[r²SCAN] AgCa2YS4 (space group P2/m): electronic dielectric constant = 5.59, minimum optical vibrational frequency = 20 cm-1, max. Gamma-point phonon frequency (incl. LO/TO splitting) = 343 cm-1, local-mode frequency of silver with the rest of the lattice clamped = 42 cm-1
[r²SCAN] Tl2La2SnTe5 (space group Cm): electronic dielectric constant = 10.47
[r²SCAN] MoO3 (space group R3c): electronic dielectric constant = 5.23, lowest zone-center optical phonon frequency = 72 cm-1, max. Gamma-point phonon frequency (incl. LO/TO splitting) = 1021 cm-1, mean infrared-active phonon frequency = 108 cm-1 [lab value: MoO3 (Pnma): electronic permittivity = 5.31]
[r²SCAN] LiCaSb (space group Pnma): electronic dielectric constant = 9.02, lowest zone-center optical phonon frequency = 67 cm-1, max. Gamma-point phonon frequency (incl. LO/TO splitting) = 361 cm-1
[r²SCAN] CdGe2S4 (space group I-4): electronic dielectric constant = 7.89
[r²SCAN] Cs2Pb2Si4O11 (space group C2): electronic dielectric constant = 2.84, lowest zone-center optical phonon frequency = 24 cm-1, max. Gamma-point phonon frequency (incl. LO/TO splitting) = 1137 cm-1
[r²SCAN] BPS4 (space group I222): electronic dielectric constant = 4.31
[r²SCAN] Ga2Se2S (space group Imm2): electronic dielectric constant = 6.44
[r²SCAN] HF (space group Cmc21): electronic dielectric constant = 1.77, lowest zone-center optical phonon frequency = 75 cm-1, max. Gamma-point phonon frequency (incl. LO/TO splitting) = 3315 cm-1, mean infrared-active phonon frequency = 342 cm-1
[r²SCAN] Li2SrSiS4 (space group I-42m): electronic dielectric constant = 4.30, lowest zone-center optical phonon frequency = 113 cm-1, max. Gamma-point phonon frequency (incl. LO/TO splitting) = 561 cm-1, mean infrared-active phonon frequency = 166 cm-1
[r²SCAN] Tl2HfF6 (space group Fm-3m): electronic dielectric constant = 2.67, lowest zone-center optical phonon frequency = -54 cm-1, max. Gamma-point phonon frequency (incl. LO/TO splitting) = 588 cm-1
[r²SCAN] TlBaLaBr6 (space group P-6): electronic dielectric constant = 4.25
[HSE06] dmitryivanovite (CaAl2O4): electronic dielectric constant = 2.71, lowest zone-center optical phonon frequency = 68 cm-1, max. Gamma-point phonon frequency (incl. LO/TO splitting) = 937 cm-1, 1/ε_∞ − 1/ε_0 = 0.272
[r²SCAN] KNaAl2Te4 (space group I422): electronic dielectric constant = 5.94, lowest zone-center optical phonon frequency = 18 cm-1, max. Gamma-point phonon frequency (incl. LO/TO splitting) = 343 cm-1, Na vibrational wavenumber (in phase with its own images) = 72 cm-1
[r²SCAN] akimotoite (MgSiO3) (space group R-3): electronic dielectric constant = 3.00, lowest zone-center optical phonon frequency = 289 cm-1, max. Gamma-point phonon frequency (incl. LO/TO splitting) = 949 cm-1 [lab value: MgSiO3 (Pbca): electronic permittivity = 2.69 (along b, 60 K, polarised infrared reflectance)]
[r²SCAN] Cs2CuPSe4 (space group C2): electronic dielectric constant = 4.69
[r²SCAN] Ga2O3 (space group Cc): electronic dielectric constant = 3.87, lowest zone-center optical phonon frequency = 67 cm-1, max. Gamma-point phonon frequency (incl. LO/TO splitting) = 781 cm-1, mean infrared-active phonon frequency = 206 cm-1 [lab value: Ga2O3 (C2/m): electronic permittivity = 3.61]
[r²SCAN] Na3SeF (space group Pm-3m): electronic dielectric constant = 3.33, lowest zone-center optical phonon frequency = 108 cm-1, max. Gamma-point phonon frequency (incl. LO/TO splitting) = 362 cm-1, mean infrared-active phonon frequency = 119 cm-1
[r²SCAN] SeO2 (space group Pmc21): electronic dielectric constant = 3.28, lowest zone-center optical phonon frequency = 31 cm-1, max. Gamma-point phonon frequency (incl. LO/TO splitting) = 969 cm-1, mean infrared-active phonon frequency = 194 cm-1
[r²SCAN] AlF3 (space group P6/mmm): electronic dielectric constant = 1.78
[r²SCAN] BaB2P4 (space group C2): electronic dielectric constant = 7.68
[r²SCAN] Tl3MoH5TeO9 (space group P1): electronic dielectric constant = 3.90
[r²SCAN] alpha-quartz-type BAsO4: electronic dielectric constant = 3.07, minimum optical vibrational frequency = 87 cm-1, max. Gamma-point phonon frequency (incl. LO/TO splitting) = 1130 cm-1, spectral width with ε′ < 0 between 770 and 1250 cm⁻¹ = 201 cm-1
[r²SCAN] CsLiTiSe3 (space group Cmc21): electronic dielectric constant = 6.75